Calculated properties

Within r2SCAN+U, the neutral oxygen vacancy in Zn$_{2}$CoTeO$_{6}$ (C2/c) (in the oxygen-rich limit) is found to have a defect formation energy of 2.99 eV. W3Cr (Fm-3m) was studied in r²SCAN, where its density equals 16.82 g/cm³, its energy above competing phases equals 123 meV/atom, its cohesive energy equals 6.72 eV/atom and its states at Fermi level equals 0.33 per eV per atom. V6CrSi (Pm-3) was studied in r²SCAN, where its energy of formation equals -0.24 eV/atom. As$_{2}$Se$_{5}$ (Fdd2) was studied in HSE06, where its calculated least direct gap equals 2.46 eV. Sc$_{3}$CuSi$_{2}$ (Pnma) was studied in r²SCAN, where its shear modulus equals 62 GPa and its Young's modulus equals 152 GPa. Within RPBE, the (111) surface of Zr3Zn2O (P4132) is found to have an adsorption energy of H by RPBE of -1.04 eV. C49 TiSi$_{2}$ was studied in r²SCAN (remark: −0.77 eV on another face), where its adsorption energy of O by r2SCAN equals -1.543 eV. Within HSE06, Zn$_{3}$Mo$_{2}$O$_{9}$ (P2$_{1}$/m) is found to have a volume of 15.0 Å³/atom. As measured, it has a volume of 14.68 Å³/atom (diffraction). An aluminum-for-germanium substitution in BeZnGe$_{2}$As$_{4}$ (I$\bar{4}$2m) was studied in a hydrogen-like model (on r2SCAN's band mass) (remark: a hydrogen-like estimate), where its defect's acceptor level, above the valence-band top equals 0.02 eV and its defect's deepest level, from the nearer band edge equals 0.02 eV. Ca2(Se2O5)(SeO3) (P-1) was studied in a hybrid's calculation of manganese's light (HSE06 ΔSCF on r2SCAN+U's structure, scaled to measurement), where its energy of Mn²⁺'s emission equals 2.027 eV. Within optB86b-vdW, CaSb4Te7 (P-3m1) is found to have a density of 6.02 g/cm³ and an energy above competing phases of 20 meV/atom. SrCa$_{2}$Ti$_{2}$O$_{7}$ (100) (Cmc2$_{1}$) was studied in r²SCAN, where its surface energy equals 0.96 J/m2. The (010) surface of Si2Te (Cmcm) was studied in r2SCAN+U+rVV10, where its work function equals 4.13 eV. BaAu11Zn (C2/m) was studied in r²SCAN, where its energy of formation equals -0.26 eV/atom. Within r²SCAN, HfMnSi (101) (Pnma) (remark: on (101), nearest to Mn) is found to have an energy of H2's fragments side by side in r2SCAN of -2.24 eV. Within r²SCAN, Nb$_{6}$InBi (211) (Pm$\bar{3}$) is found to have a surface energy of 1.81 J/m2. Within r²SCAN, Ti$_{8}$W$_{2}$Ir (51$\bar{1}$) (C2/m) is found to have a surface energy of 2.27 J/m2. Within r2SCAN+rVV10, against HSE06's band edges, a cadmium-for-boron substitution in hexagonal BN is found to have a defect's acceptor level, above the valence-band top of 3.03 eV, a defect's deepest level, from the nearer band edge of 2.49 eV, a peak of the defect's emission of 2.07 eV and a defect's classical barrier to capture of 2.53 eV. Within r²SCAN, SrCaYRuO$_{6}$ (10$\bar{1}$) (Pc) is found to have a surface energy of 1.34 J/m2. BaGa$_{2}$I$_{6}$ (R3) was studied in HSE06+D3, where its net moment equals 0.00 μB/atom. Within r2SCAN+rVV10, Mg2Ga4Ge (I4/mmm) is found to have an energy of formation of -0.10 eV/atom. Within r2SCAN+rVV10, Cs$_{2}$CuNbSe$_{4}$ (Fddd) is found to have a volume of 32.9 Å³/atom. Measurements on it find a volume of 33.39 Å³/atom (293 K, diffraction). Within r²SCAN, Y$_{24}$Al$_{7}$OsO$_{48}$ (Cm) is found to have a density of 5.19 g/cm³, an energy above competing phases of 55 meV/atom and a cohesive energy of 6.98 eV/atom. Sr$_{2}$PaO$_{4}$ (Pbam) was studied in r²SCAN, where its volume equals 16.6 Å³/atom.